{"compound": "brownmillerite-type Sr₂MnAlO₅", "method": "PBE+U", "volume per atom [Å³/atom]": 13}
{"compound": "TaVS₅", "space_group": "Pm", "method": "PBE", "volume per atom [Å³/atom]": 22}
{"compound": "BiSbTe₃", "space_group": "P3m1", "system": "+1.5% uniaxial strain along [11-20]", "method": "rev-vdW-DF2", "volume per atom [Å³/atom]": 34}
{"compound": "breithauptite (NiSb)", "method": "SevenNet-l3i5 (machine-learned potential)", "volume per atom [Å³/atom]": 18, "lab value": "volume = 17.22 Å³/atom (diffraction)"}
{"compound": "Pt₃Ag", "space_group": "Cmmm", "system": "-1.5% uniaxial strain along [001]", "method": "EAM (force field)", "volume per atom [Å³/atom]": 15, "lab value": "unstrained Pt3Ag (Pm-3m): volume = 14.83 Å³/atom (diffraction)"}
{"compound": "TiIrO₄", "space_group": "Cmmm", "method": "MACE-MPA-0 (machine-learned potential)", "volume per atom [Å³/atom]": 11}
{"compound": "Cs2Ni2Cl3I3", "space_group": "Cm", "system": "spins alternating (001) planes", "method": "vdW-DF", "volume per atom [Å³/atom]": 36}
{"compound": "GaS", "space_group": "I4/mcm", "method": "PBE", "volume per atom [Å³/atom]": 22, "lab value": "GaS (P63/mmc): volume = 21.57 Å³/atom (diffraction)"}
{"compound": "TaNb₆N₇", "space_group": "R3̄", "system": "at 3 GPa", "method": "PET-OMat-S (machine-learned potential)", "volume per atom [Å³/atom]": 11}
{"compound": "TlBiS₂", "space_group": "R3̄m", "method": "r2SCAN", "volume per atom [Å³/atom]": 27, "lab value": "volume = 26.59 Å³/atom (295 K, diffraction)"}
{"compound": "ZnRuAs2", "space_group": "R3m", "method": "optB88-vdW", "volume per atom [Å³/atom]": 22}
{"compound": "Sn₂HfTiO₆", "space_group": "P4/mmm", "method": "PBEsol", "volume per atom [Å³/atom]": 13}
{"compound": "Nb₃VC₂N₂", "space_group": "Cm", "system": "+2% uniaxial strain along [001]", "method": "PET-OMat-S (machine-learned potential)", "volume per atom [Å³/atom]": 11}
{"compound": "In₄P₂AsN", "space_group": "R3m", "method": "GFN1-xTB (tight binding)", "volume per atom [Å³/atom]": 24}
{"compound": "WN", "space_group": "P6₃mc", "method": "PBEsol", "volume per atom [Å³/atom]": 12, "lab value": "WN (P-6m2): volume = 10.23 Å³/atom (diffraction)"}
{"compound": "HfSi6C4Ge3", "space_group": "R3m", "method": "GFN1-xTB (tight binding)", "volume per atom [Å³/atom]": 16}
{"compound": "Ni₃Fe", "space_group": "I4/mmm", "method": "PBE", "volume per atom [Å³/atom]": 11, "lab value": "Ni3Fe (Pm-3m): volume = 11.14 Å³/atom (diffraction)"}
{"compound": "Rb2MnTe2", "space_group": "Ibam", "method": "PBE", "volume per atom [Å³/atom]": 41, "lab value": "volume = 39.08 Å³/atom (diffraction)"}
{"compound": "TiNb", "space_group": "R3̄m", "method": "PET-OMat-S (machine-learned potential)", "volume per atom [Å³/atom]": 18}
{"compound": "PdAg₅Sn₂", "space_group": "Pmm2", "method": "PBE", "volume per atom [Å³/atom]": 19}
{"compound": "MoPBr", "space_group": "P6̄m2", "method": "rVV10", "volume per atom [Å³/atom]": 20}
{"compound": "BeSc₂P₂Te", "space_group": "P6̄m2", "method": "PBEsol", "volume per atom [Å³/atom]": 23}
{"compound": "Nb₂TiWO₈", "space_group": "Cm", "method": "SevenNet-0 (machine-learned potential)", "volume per atom [Å³/atom]": 14}
{"compound": "Ni3Cu", "space_group": "P-6m2", "method": "PET-OMat-S (machine-learned potential)", "volume per atom [Å³/atom]": 11}
{"compound": "TaTiC₂", "space_group": "P6₃mc", "system": "at 5 GPa", "method": "PBE", "volume per atom [Å³/atom]": 12}
{"compound": "Hf5CN4", "space_group": "I4/mmm", "system": "-3% uniaxial strain along [110]", "method": "PET-OMat-S (machine-learned potential)", "volume per atom [Å³/atom]": 12}
{"compound": "ScB₃P₄", "space_group": "Imm2", "system": "at 3 GPa", "method": "rVV10", "volume per atom [Å³/atom]": 15}
{"compound": "Mg₂Zn₅O₇", "space_group": "R3m", "system": "at 12 GPa", "method": "PBEsol", "volume per atom [Å³/atom]": 11}
{"compound": "LiPtGa2", "space_group": "Fm-3m", "method": "PBEsol", "volume per atom [Å³/atom]": 14, "lab value": "volume = 13.87 Å³/atom (diffraction)"}
{"compound": "GaBNP", "space_group": "P6̄m2", "method": "PET-OMAD-S+D3(BJ) (machine-learned potential)", "volume per atom [Å³/atom]": 14}
{"compound": "WTiS₄", "space_group": "Imma", "system": "at 15 GPa", "method": "PBEsol", "volume per atom [Å³/atom]": 15}
{"compound": "Nb₄SiCN₂", "space_group": "C2/m", "system": "+4.5% biaxial strain in the (001) plane", "method": "LDA", "volume per atom [Å³/atom]": 14}